Computed values

DFT (PBEsol) run on In3GaN3As in No. 156, neutral N vacancy (next to 3 Ga and 1 In), 32-atom cell finished: calculated electronic gap between occupied and empty levels = 0.000 eV
optB88-vdW run on ZrSeTe in No. 156, freestanding sheet, 3 layers finished: density of states within about 0.2 eV of the Fermi energy = 0.241 states/eV per atom
DFT (PBE) run on ordered Sn0.1Si0.9 in No. 8, neutral Si vacancy (site 3 of 9), 30-atom cell, Sn-rich finished: defect formation energy = 2.04 eV
PET-MAD-S 1.6 (machine-learned potential) run on Ge in No. 194 finished: mean atomic volume = 19.0 A^3/atom; vs expt.: Ge (Fd-3m): volume = 22.63 Å³/atom (diffraction)
optB88-vdW run on GeBiSbTe4 in R3m finished: formation energy = -0.15 eV per atom
mBJ run on KLiSnN2 in No. 115 finished: calculated largest gap near EF = 1.974 eV, calculated electronic gap between occupied and empty levels = 1.974 eV
PBE+D3(BJ) run on WMoO4 in Cm, sheet, 3 layers finished: average nearest-neighbour interatomic distance = 2.030 Å, thickness t measured between outermost atomic centres = 12.49 Å, average interlayer spacing = 5.012 Å
DFT (PBE) run on YSc5N6 in No. 12 finished: bulk modulus K = 188 GPa
LAK run on rock-salt PbSe(110) surface, 13.1 Å film finished: conduction band minimum below the vacuum level = 3.51 eV; vs expt.: PbSe (Fm-3m): electron affinity = 4.2 eV
DFT (PBEsol) run on Sc2AlN3 in No. 164, substitutional Si on the N site (next to 3 Al and 3 Sc), 8.33% Si finished: a = 3.172 Å, length of lattice vector c = 7.551 Å, average bond length at the dopant site (6 nearest neighbors) = 2.392 Å, atomic volume change ΔΩ/Ω0 = 7.117 %
DFT-LDA run on TiCoNi2Al2(010) surface in No. 38, 8.3 Å film finished: E_vac − EF = 4.52 eV
HSEsol run on ordered Ga0.6Al0.4As in No. 8 finished: calculated largest gap near EF = 1.308 eV, calculated electronic gap between occupied and empty levels = 1.308 eV; vs expt.: Ga0.6Al0.4As (alloy, F-43m): band gap = 1.92 eV (film, 296 K, band-edge photoluminescence peak energy, composition by AES)
DFT (PBE) run on IrO2(001) surface in No. 136, 4.7 Å film finished: E_vac − EF = 4.77 eV
DFT (PBE) run on V3B2 in P4/mbm finished: a = 5.722 Å, length of lattice vector c = 3.017 Å, density ρ = 5.866 g/cm³, average nearest-neighbour interatomic distance = 2.088 Å, minimum nearest-neighbour distance = 1.790 Å; vs expt.: a = 5.746, c = 3.032 Å, density = 5.787 g/cm³ (X-ray density)
r2SCAN meta-GGA run on ordered Hf0.25Ti0.25Zr0.5O2 in No. 121, substitutional Nb on the Hf site, 1 in 5 (remark: doubtful) finished: ΔE_sub = 3.41 eV
r2SCAN meta-GGA run on ThPt2Si2 in No. 129, neutral antisite Th on the Pt sublattice (4-fold site), 30-atom cell finished: density of states within about 0.4 eV of the Fermi energy = 0.343 states/eV per atom
DFT (PBEsol) run on Pd6SiGe2 in No. 174 finished: formation energy = -0.63 eV per atom
r2SCAN meta-GGA run on Ti2Ru2IrRhAl2 in I4mm, Co substituting for Ir, 1 in 4 (remark: doubtful) finished: density of states within about 0.4 eV of the Fermi energy = 0.251 states/eV per atom
rigid-ion Morse (force field) run on CoNiTi2O6 in No. 146 (remark: not the ground state) finished: bulk modulus K = 165 GPa
rev-vdW-DF2 run on VCuO4 in No. 74, substitutional Cr on the vanadium site, 16.7% Cr (remark: doubtful) finished: density of states within about 0.4 eV of the Fermi energy = 0.341 states/eV per atom
r2SCAN meta-GGA run on RuNiGeSi(100) surface in No. 4, 4.7 Å film finished: surface formation energy = 1.57 J/m²
DFT (PBEsol) run on SmAgCu4 in F-43m, Pb substituting for Ag, 1 in 4 (remark: not the ground state) finished: a = 7.151 Å, average bond length at the dopant site (16 nearest neighbors) = 3.033 Å, atomic volume change ΔΩ/Ω0 = 2.010 %
SCAN run on LuAlB4 in Cmmm (remark: doubtful) finished: density of states within about 0.4 eV of the Fermi energy = 0.112 states/eV per atom
RPBE run on hcp Ru in P63/mmc, (0001) surface, 8.6 Å film finished: density of states within about 0.2 eV of the Fermi energy = 1.302 states/eV per atom